DFT results

According to r²SCAN, ordered Mo0.5W0.5O3 [Cmm2, orthorhombic] has a formation energy of -2.18 eV per atom.
At the LDA level, CaSi2 [P4_332, cubic] shows a volume of 20.4 Å³ per atom. Experiment gives CaSi2 (P-3m1) a volume of 22.25 Å³/atom (diffraction).
At the r²SCAN level, BiInS3 [P21/m] (+1.6% biaxial strain in the (010) plane, other dimensions held) shows a mean distance to the nearest neighbour of 2.652 Å, a shortest distance from In to its first shell of neighbours of 2.621 Å and a longest distance from In to its first shell of neighbours of 2.705 Å.
At the HSE06 level, AgAu [P4/nmm, tetragonal] (keeping the AgIn lattice) shows a density of states within about 0.2 eV of the Fermi level of 0.266 states/eV per atom.
According to PBEsol, CSi3 [P-4m2, tetragonal] (remark: doubtful) has a resistivity from phonons at 300 K (in the basal plane) of 50.36 μΩ cm, a resistivity from phonons at 300 K (along c) of 89.83 μΩ cm, an electron-phonon coupling constant λ of 0.259 and an electrons' mean free path at 300 K of 9.438 nm.
According to optPBE-vdW, BaO6PRh [P312, trigonal] has a magnetic moment of 0.22 μB per atom.
At the LDA level, CuNb3Ru2 [P4/mmm, tetragonal] shows a density of states within about 0.2 eV of the Fermi level of 0.981 states/eV per atom.
According to PBEsol+D3(BJ), GaGe2Sb [I-42d, tetragonal] (at 1.5 GPa) has a density of states within about 0.2 eV of the Fermi level of 0.031 states/eV per atom.
According to LDA, S2Se2Te2Zr3 [Cm, monoclinic] has a density of states within about 0.4 eV of the Fermi level of 0.235 states/eV per atom.
According to LDA, Al3In2P3Sb2 [R3m, rhombohedral] (remark: doubtful: it includes the strain energy of another functional's geometry) has a formation energy of -0.24 eV per atom.
According to r²SCAN, BaCuScTe3 [Cmcm, orthorhombic] has a lowest optical phonon at the zone centre (negative if imaginary) of 43.72 cm⁻¹, a mean lattice thermal conductivity at 300 K of 1.675 W/(m K) and a mean lattice thermal conductivity at 300 K with a single isotope of each element of 1.685 W/(m K).
According to MACE-MPA-0 (machine-learned potential), NaSSeTl [I2_12_12_1, orthorhombic] (remark: doubtful: it relaxed to a cell whose proportions differ from the given one's by over 8%) has a shear modulus (Hill average) of 7.30 GPa, a Young's modulus (Hill average) of 19.97 GPa, a Poisson's ratio (Hill average) of 0.368, a longitudinal speed of sound in a polycrystal of 2.797 km/s, a transverse speed of sound in a polycrystal of 1.277 km/s and an elastic Debye temperature of 135.8 K.
At the HSE06 level, CHf2In MAX phase (at 16 GPa) shows a computed band gap of 0.00 eV. Measurements on CHf2In (211 MAX phase, P63/mmc) at ambient pressure find a band gap of 0 eV (a metal, no gap).
At the SevenNet-l3i5 (machine-learned potential) level, MgYPdCu [F-43m] shows a bulk modulus of 77 GPa.
According to r²SCAN, AlN (-0.5% [0001] uniaxial strain) has a mean transverse strain of 0.098 %.
According to LDA, FeNi2Te4 [C2/m, monoclinic] (at 10 GPa) has a computed band gap of 0.00 eV.